Computed values

## Cs2TlNbTe4 (Fddd)
r2SCAN+rVV10 results
volume: 46 Å³ per atom

## tetragonal UAu$_{2}$Zn$_{2}$ (No. 139)
DFT (PBE) results
magnetic moment: 0.0 μB per atom

## rhombohedral LiRuMoO$_{6}$ (No. 146)
r2SCAN meta-GGA results
density: 5.05 g/cm³
cohesive energy: 5.08 eV/atom

## tetragonal rubidium fluoride (No. 109)
r2SCAN+rVV10 results
magnetic moment: 0.0 μB per atom

## cubic ScRu$_{2}$In (No. 225)
r2SCAN meta-GGA results
shear modulus: 63 GPa
Young's modulus: 168 GPa

## Mg2TiO3(TeO3) (R-3)
r2SCAN+rVV10 results
bulk modulus: 61 GPa

## tetragonal Cd$_{2}$AlPN$_{4}$ (No. 121)
r2SCANh results
formation energy: -0.5 eV per atom

## orthorhombic NaOsO$_{3}$ (No. 63)
r2SCAN meta-GGA results
calculated least direct gap: 0.29 eV
experiment: NaOsO3 (Pnma): band gap = 0.1 eV (extrapolated to 0 K, by optical conductivity)

## orthorhombic CsTlSrTe$_{3}$ (No. 63)
DFT (PBE) results
volume: 45 Å³ per atom

## monoclinic GdTaB$_{3}$ (No. 11)
DFT (PBE) results
largest atomic moment: 6.93 μB
magnetisation: 0.00 T
size of the spin polarisation at Fermi level: 0.0 %
lead of parallel spins over the best other order: -6 meV per magnetic atom

## Heusler ScPd$_{2}$Pb
r2SCAN meta-GGA results
bulk modulus: 122 GPa

## orthorhombic VRe$_{5}$B$_{3}$ (No. 21)
r2SCAN meta-GGA results
bulk modulus: 380 GPa

## AgCd2AlTe4 (I-42m)
HSE06 hybrid DFT results
calculated least direct gap: 1.76 eV
density: 5.43 g/cm³
energy above competing phases: 0 meV/atom

## trigonal Ba$_{3}$Au$_{2}$Zn$_{2}$Sb$_{4}$ (No. 164)
r2SCAN+rVV10 results
magnetic moment: 0.0 μB per atom

## orthorhombic RbUF$_{4}$ (No. 62)
r2SCAN meta-GGA results
density: 6.63 g/cm³
energy above competing phases: -43 meV/atom
cohesive energy: 5.30 eV/atom

## orthorhombic CoBrCl (No. 25)
DFT (PBE) results
magnetic moment: 0.0 μB per atom